According to PET-OMat-S (machine-learned potential), ordered AlP0.75As0.25 [Pm] has a Hill shear modulus of 44.49 GPa, an aggregate Young's modulus Y (VRH) of 112.1 GPa, a Poisson's ratio ν_H in the Hill approximation of 0.259 and an empirical Vickers hardness estimate of 6.718 GPa.
At the PBE level, an InPd2La(10-10) slab [P63/mmc] (12.0 Å film) shows a calculated bandgap energy of 0.00 eV.
According to PBE, a CdNa2Si(110) slab [F-43m] (4.9 Å film) (remark: doubtful) has a work function of 2.43 eV.
At the HSE06@PBE level, aluminum nitride (AlN) [F-43m] shows a calculated bandgap energy of 4.61 eV. Experimentally, AlN (F-43m) has a band gap of 5.34 eV (zincblende).
According to PET-OMAD-S (machine-learned potential), ordered PbTe0.5Se0.5 [P4/mmm] has a volume of 31.1 Å^3/atom.
At the PBE level, a (100)-oriented surface of sodium zinc antimonide (NaZnSb) [P4/nmm] (6.7 Å film) shows an electron affinity of 3.48 eV.
At the MACE-MPA-0 (machine-learned potential) level, Ni3Fe2 [C2/m] shows a wavenumber of the lowest-lying optical phonon at the Brillouin zone centre (negative if imaginary) of 145.0 cm^-1.
At the PBEsol level, the (010) surface of NbPt2 [Immm] (5.9 Å film) shows a surface energy σ of 3.08 J/m2.
According to revPBE, lithium tantalate (LiTaO3) [C2/m] (remark: doubtful) has an average electron effective mass of 8.49 mₑ.
According to PBE, neutral V_H in a sheet of lithium hydroxide (LiOH) (24-atom cell) has a net magnetic moment of the simulation cell (spin only) of 1 μB and a maximum local spin moment of 0.683 μB.
At the PBEsol level, GaZnMgCuS4 [I-4] shows an average electron effective mass of 0.18 mₑ.
At the r2SCAN level, Sb substituting for Se (next to 2 Ta and 1 Zr) in a sheet of HfZrTaSe6 (1 in 18) shows a density of electronic states g(E) within roughly 0.4 eV on either side of the Fermi level of 0.272 states/eV per atom.
At the r2SCAN+D3(BJ) level, WAsI [Pm] shows a density of electronic states g(E) within roughly 0.4 eV on either side of the Fermi level of 0.445 states/eV per atom.
At the r2SCAN+rVV10 level, neutral Ag_Sn in SnIn2Ag4Sb [Pmm2] (32-atom cell, from the pure elements) (remark: doubtful: it includes the strain energy of another functional's geometry) shows an energy of formation of -0.10 eV.
According to r2SCAN, PtAl2 [I4/mcm] has a formation energy per atom of -0.71 eV per atom. Measurements on PtAl2 (Fm-3m) find a formation enthalpy of -252 kJ/mol (quoted from the de Boer and Pretorius compilations).
According to HSE06@PBE, zinc silicon nitride (ZnSiN2) [P3m1] has a calculated bandgap energy of 2.25 eV.
At the PBE level, F_H (14-fold site) in La2H5 [I41/amd] (5% F) shows a density of electronic states g(E) within roughly 0.4 eV on either side of the Fermi level of 0.183 states/eV per atom.
According to RPBE, the (010) surface of YSc2N3 [C2/m] (4.9 Å film) has a work function of 2.22 eV.
At the revPBE+D3(BJ) level, a hexagonal cadmium telluride(11-20) slab (7.0 Å film) (remark: doubtful: it includes the strain energy of another functional's geometry) shows a surface energy σ of 0.41 J/m2.
At the PET-OMAD-S (machine-learned potential) level, Sb4AsPS4 [Cm] shows a formation energy per atom of -0.18 eV per atom.
According to PBE, Br_Se (site 1 of 2) in ordered CdS0.2Se0.8 [Imm2] (12.5% Br) has a calculated widest gap in the density of states around E_F of 0.438 eV and a calculated E_gap (HOMO-LUMO) of 0.000 eV.
At the PBE level, S_N in willemite-II silicon nitride (1 in 16) shows a ΔE_sub of 5.09 eV.
According to PBE0@PBE, rock-salt barium sulphide [Fm-3m] has a calculated smallest direct gap of 3.893 eV. In the lab, it shows a smallest direct gap of 3.94 eV (NaCl structure, 2 K, at X).
According to r2SCAN, ordered Mg0.5Zn0.5O [P3m1] has a volume of 11.8 Å^3/atom.
At the PBEsol level, alpha-vanadium(V) oxide shows a volume of 12.7 Å^3/atom. Measurements on it find a volume of 12.91 Å³/atom (diffraction).
At the PBEsol level, Nowotny–Juza MgLiAs shows a cell length a of 6.153 Å, a crystal density of 3.027 g/cc, an average nearest-neighbor distance of 2.664 Å and an average distance d_avg from As to the 8 nearest atoms of 2.664 Å. Experimentally, it has a = 6.181 Å (MgAgAs type).
According to PBEsol, a Sn2Ni3Sb2(001) slab [C2/m] (5.1 Å film) has a surface energy σ of 0.81 J/m2.
At the HSE06@PBE level, a (11-20)-oriented slab of Cd2PCl (about 9 Å thick (on the ordered crystal's own axes), with Bi for the outermost P) shows a VBM depth below vacuum of 5.13 eV.
At the PBEsol level, PdSeS [Pca21] shows a wavenumber of the lowest-lying optical phonon at the Brillouin zone centre (negative if imaginary) of 29.57 cm^-1.
At the PBE level, Ge_Ga in a sheet of gallium(II) sulfide (GaS) (1 in 18) (remark: doubtful) shows a net magnetic moment of the simulation cell (spin only) of 0.469 μB and a maximum local spin moment of 0.057 μB.
At the PBEsol+D3 level, a two-dimensional (2D) nanosheet of Sb2Ge3O9 shows an electron affinity of 2.03 eV.
According to PBE+D3(BJ), a two-dimensional (2D) nanosheet of W3S4Se2 [Cm] (2 layers) (remark: doubtful) has a VBM depth below vacuum of 5.60 eV.